CaY2Ge4O12 (Cmme)
functional: HSE06
calculated VBM–CBM gap: 5.23 eV

K2GeAs2 (Ibam)
functional: G0W0 with spin-orbit coupling
calculated VBM–CBM gap: 1.97 eV

stannite CuZn$_{2}$InS$_{4}$
functional: DD-r2SCANH with spin-orbit coupling
calculated VBM–CBM gap: 2.31 eV

Ba$_{3}$Zn$_{2}$P$_{4}$ (C2/m, monoclinic)
functional: HSE06
calculated VBM–CBM gap: 0.23 eV

Gd$_{3}$Te$_{4}$ (C2/m, monoclinic)
functional: HSE06
calculated VBM–CBM gap: 0.00 eV

MnPtAsO$_{6}$ (P-31c, trigonal)
functional: HSE06
calculated VBM–CBM gap: 1.65 eV

KSbO$_{2}$ (C2/c, monoclinic)
functional: HSE06
calculated VBM–CBM gap: 2.93 eV

Mg25Zn7S32 (P-43m), no spin
functional: r2SCANh
calculated VBM–CBM gap: 4.26 eV

ordered IrAs$_{2.875}$P$_{0.125}$ (Pm, monoclinic)
functional: HSE06
calculated VBM–CBM gap: 0.76 eV

In3GaP4 (P-43m)
functional: an optimally tuned hybrid with spin-orbit coupling
calculated VBM–CBM gap: 1.54 eV
lab value: In0.75Ga0.25P (P63mc): band gap 1.6 eV (nanostructure, 10 K, photoluminescence assigned to band-to-band emission)

Ho2SiI2 (R-3m)
functional: HSE06
remark: 4f levels left out
calculated VBM–CBM gap: 0.41 eV

CdGeTeO$_{6}$ (P312, trigonal)
functional: HSE06
calculated VBM–CBM gap: 3.80 eV

SrSiTeO$_{6}$ (P312, trigonal)
functional: HSE06
calculated VBM–CBM gap: 5.57 eV

La$_{3}$B$_{2}$N$_{5}$ (P2$_{1}$/c, monoclinic)
functional: DD-r2SCANH with spin-orbit coupling
calculated VBM–CBM gap: 2.29 eV

Tl$_{2}$SiSe$_{3}$ (P-1, triclinic)
functional: HSE06
calculated VBM–CBM gap: 2.21 eV
lab value: Tl2SiSe3 (phase not stated): band gap 2.1 eV

Hg$_{3}$Se$_{2}$S (Cc, monoclinic)
functional: HSE06
calculated VBM–CBM gap: 0.00 eV

BaCu2SnSe4 (Ama2)
functional: HSE06
calculated VBM–CBM gap: 1.57 eV
lab value: band gap 1.72 eV (powder)

Cu$_{6}$ZnGe (P-6m2, hexagonal)
functional: r2SCAN+rVV10
calculated VBM–CBM gap: 0.00 eV

DyCu2Si2 (I4/mmm)
functional: r2SCAN
remark: 4f levels left out
calculated VBM–CBM gap: 0.00 eV

GePN$_{3}$ (P2$_{1}$, monoclinic)
functional: HSE06
calculated VBM–CBM gap: 5.49 eV

ZrSnO4 (Cmmm)
functional: evGW0
calculated VBM–CBM gap: 4.59 eV

MgGaAlO$_{4}$ (P4$_{1}$22, tetragonal)
functional: HSE06
calculated VBM–CBM gap: 5.60 eV

Ca$_{2}$GeO$_{4}$ (Pbam, orthorhombic)
functional: DD-r2SCANH with spin-orbit coupling
calculated VBM–CBM gap: 5.92 eV

LuSc$_{2}$N$_{3}$ (P-3m1, trigonal)
functional: HSE06
calculated VBM–CBM gap: 0.84 eV